Simulation summary

Formula  Symmetry  experiment  Method  Remark  B_0 [GPa]
Ba2ZrTaO6  P4/mmm  -  PBE  -  162
MoAs  I4_1md  -  PET-OMAD-S (machine-learned potential)  -  189
Sr2ZrPbO6  P4/mmm  -  LDA  -  158
Sr2PbSnO6  Fm-3m  -  PBEsol  -  138
rock-salt LaS  Fm-3m  bulk modulus 89 GPa  PBE  -  83
PtNi3Cu2Al4  P3m1  -  EAM (force field)  -  91
MnPtGe  P6_3/mmc  -  PET-OMat-S (machine-learned potential)  -  108
FeCo2Ni  Cmmm  -  MACE-MPA-0 (machine-learned potential)  -  170
cubic perovskite CsCaCl3  Pm-3m  bulk modulus 25.3 GPa (cubic perovskite, 290 K, high-pressure neutron powder diffraction)  PBE  -  24
rock-salt LiBr  Fm-3m  bulk modulus 23.8 GPa (rocksalt, 293 K)  SCAN  -  29
HfW2Ge3Si3  I4mm  -  PET-OMat-S (machine-learned potential)  -  161
B1-MoN  -  MoN (hexagonal delta, P63mc): bulk modulus 335 GPa (powder, synchrotron XRD in diamond-anvil cell)  PET-OMat-S (machine-learned potential)  doubtful: the cell is unstable against strain in DFT  301
CuAu-ordered Ga2PAs  P-4m2  -  LDA  -  79
BaMgTi2O6  Pmm2  -  MACE-MPA-0+D3(BJ) (machine-learned potential)  -  60
ZnSe  P6222  ZnSe (F-43m): bulk modulus 64.57 GPa  PBE+D3(BJ)  -  70
Mn3Pt  Pm-3m  -  PBEsol  not the ground state  293